Simulation summary

orthorhombic Al6Cu4PtIrCo4 (space group Fmm2) | r²SCAN | density of states within about 0.4 eV of the Fermi level 0.484 states/eV per atom
La2CoZnBi (space group P4/mmm), neutral H interstitial, 30-atom cell | HSE06 | density of states within about 0.4 eV of the Fermi level 0.250 states/eV per atom
Cr3Si-type V3Ge | r2SCAN+SOC | density of states within about 0.4 eV of the Fermi level 1.196 states/eV per atom
trigonal NbTa4TiC6 (space group P3m1), neutral vacant Ta site (Va_Ta) (site 3 of 4), 48-atom cell | MS-B86bl | density of states within about 0.4 eV of the Fermi level 0.295 states/eV per atom
In2SnGeTe4 (space group P2/m), Bi substituting for Te (next to 2 Ge, 3 In and 1 Sn), 6.25% Bi | PBEsol | density of states within about 0.4 eV of the Fermi level 0.416 states/eV per atom
FeSi-type AlPt, substitutional Mo impurity at the Al site (Mo_Al), 1 in 16 | HISS | density of states within about 0.4 eV of the Fermi level 0.149 states/eV per atom | spin polarisation near the Fermi level 33.55 % | largest spin moment on one atom 1.740 μB
MoAl5 (space group P6322), Hf substituting for Mo, 1 in 8 | SG4 | density of states within about 0.4 eV of the Fermi level 0.247 states/eV per atom
orthorhombic Cu5Pd3 (space group Cmmm), neutral O in an interstitial position (O_i), 32-atom cell | WC | density of states within about 0.4 eV of the Fermi level 0.525 states/eV per atom
FeIr3Rh12 (space group P4/mmm), Ag substituting for Rh (site 1 of 5), 8.33% Ag | PBEsol+SOC | density of states within about 0.4 eV of the Fermi level 1.242 states/eV per atom | net spin moment of the cell 3.787 μB | largest spin moment on one atom 3.059 μB | largest orbital moment on one atom, in size 0.048 μB
cubic TiF3, substitutional Mn impurity at the Ti site (Mn_Ti), 1 in 8 | r2SCAN+rVV10 (remark: doubtful: the run may have ended in a false, metastable or unconverged electronic or spin state) | density of states within about 0.4 eV of the Fermi level 0.344 states/eV per atom | spin polarisation near the Fermi level 99.94 %
A15 SnTa3, substitutional Co impurity at the Sn site (Co_Sn), 25% Co | mBEEF | density of states within about 0.4 eV of the Fermi level 1.139 states/eV per atom
orthorhombic Ti2Si3 (space group Fmmm), neutral H in an interstitial position (H_i), 30-atom cell | PBEsol | density of states within about 0.4 eV of the Fermi level 0.351 states/eV per atom
tetragonal GaCo2Zr5 (space group I4/mcm) | optB88-vdW | density of states within about 0.4 eV of the Fermi level 1.190 states/eV per atom
monoclinic Ge6Si5C3 (space group Cm), neutral vacant Si site (Va_Si) (site 5 of 5), 28-atom cell | GFN1-xTB (tight binding) | density of states within about 0.4 eV of the Fermi level 0.240 states/eV per atom
tetragonal CoFe2Mn2 (space group I4/mmm), neutral Co on the Fe site (Co_Fe), 25-atom cell | vdW-DF2 | density of states within about 0.4 eV of the Fermi level 1.352 states/eV per atom | spin polarisation near the Fermi level 11.13 % | net spin moment of the cell 43.08 μB | largest spin moment on one atom 2.438 μB
rhombohedral CuAuRh2Mg4 (space group R-3m), substitutional Cd impurity at the Mg site (Cd_Mg) (14-fold site), 1 in 16 | r2SCAN+SOC | density of states within about 0.4 eV of the Fermi level 0.365 states/eV per atom
Rh2NiGa3 (space group P4/mmm), neutral Rh vacancy, 24-atom cell | PBEsol | density of states within about 0.4 eV of the Fermi level 0.452 states/eV per atom
rhombohedral ZnHf2C (space group R-3m) | HSE06 | density of states within about 0.4 eV of the Fermi level 0.337 states/eV per atom
orthorhombic Cu2BaO3 (space group Cmmm), neutral vacant O site (Va_O) (3-fold site), 36-atom cell | LDA | density of states within about 0.4 eV of the Fermi level 0.309 states/eV per atom
hexagonal Cu2Mg (space group P63/mmc) | r²SCAN | density of states within about 0.4 eV of the Fermi level 0.377 states/eV per atom
tetragonal ZnAuY2 (space group P4/mmm) | N12 | density of states within about 0.4 eV of the Fermi level 0.749 states/eV per atom
Fr2WOCl5 (space group I4mm), F substituting for O, 1 in 4 | HSE06 | density of states within about 0.4 eV of the Fermi level 0.280 states/eV per atom
monoclinic PtNi (space group C2/m) | r²SCAN | density of states within about 0.4 eV of the Fermi level 1.055 states/eV per atom | spin polarisation near the Fermi level -56.27 % | largest spin moment on one atom 0.939 μB; vs lab value: Ni0.5Pt0.5 (alloy, Fm-3m): ordered moment = 0.28 μB (for Ni, magnetic diffuse neutron scattering)
LiIrBi2O6 (space group R3), Si substituting for Bi (site 2 of 2), 1 in 6 | BLYP | density of states within about 0.4 eV of the Fermi level 0.442 states/eV per atom
La2Ir3PtSn4 (space group P-4m2) | HSE06 | density of states within about 0.4 eV of the Fermi level 0.514 states/eV per atom
rhombohedral AgSrBa2 (space group R3m), neutral vacant Sr site (Va_Sr), 28-atom cell | HSEsol | density of states within about 0.4 eV of the Fermi level 1.049 states/eV per atom
tetragonal Nb2TiAs (space group I-4) | r²SCAN | density of states within about 0.4 eV of the Fermi level 0.747 states/eV per atom
tetragonal AlCu3 (space group I4/mmm) | vdW-DF-cx | density of states within about 0.4 eV of the Fermi level 0.292 states/eV per atom
hexagonal Ti3Sc (space group P63/mmc), substitutional Hf impurity at the Sc site (Hf_Sc), 1 in 6 | OFR2 | density of states within about 0.4 eV of the Fermi level 1.184 states/eV per atom
SrPtAl6 (space group P4/mmm), neutral Pt-on-Al antisite (5-fold site), 32-atom cell | r²SCAN | density of states within about 0.4 eV of the Fermi level 0.305 states/eV per atom
triclinic Sc3MgN (space group P1), neutral vacant Sc site (Va_Sc) (site 2 of 6), 30-atom cell | PBEsol | density of states within about 0.4 eV of the Fermi level 1.026 states/eV per atom
Pt2SnSb3 (space group Pm), neutral Sb vacancy (site 3 of 3), 24-atom cell | HSE12s | density of states within about 0.4 eV of the Fermi level 0.323 states/eV per atom